First-principles data

Task: estimate the hybrid DFT (HSE06) result for K2CaCdSb2 (P-4m2) (+2.4% uniaxial strain along [100], other dimensions held).
Answer: lowest optical phonon at the zone centre (negative if imaginary) 69.64 cm⁻¹

Q: What does PET-OMat-S (machine-learned potential) give for hexagonal MnPtGa (P6_3/mmc) (remark: without LO-TO splitting)?
A: The highest zone-center phonon is 235 cm⁻¹.

Task: estimate the DFT (r2SCAN) result for Zr2TiSi6 (C222).
Answer: formation energy -0.47 eV per atom

Q: What does evGW0@r2SCAN give for BaCu2HfS4 (I222) (+2.4% uniaxial strain along [100], other dimensions held)?
A: The computed band gap is 2.34 eV.

Task: estimate the r2SCAN+D3(BJ) result for CuZn2AlS4 (I-42m).
Answer: hole mass (harmonic mean over directions) 0.762 m_e

Task: estimate the hybrid DFT (HSE06) result for CaTi2O4-type magnesium aluminate (+0.5% uniaxial strain along [001]).
Answer: computed band gap 7.08 eV

Q: What does HSE06+D3(BJ) give for titanium nitride iodide (P4/nmm)?
A: The volume is 18.2 Å³ per atom.
Measurements on TiNI (Pmmn) find a volume of 20.68 Å³/atom (diffraction).

Task: estimate the DFT (PBEsol) result for Al2B2AsBi3 (C2) (remark: without LO-TO splitting).
Answer: highest zone-center phonon 553 cm⁻¹